Computed values

When RbLaSe₂ (space group R-3m) is calculated with r2SCAN+D3(BJ), the volume is 33.6 Å³/atom. Measurements on RbLaSe2 (R-3m) find a volume of 33.60 Å³/atom (153 K, diffraction).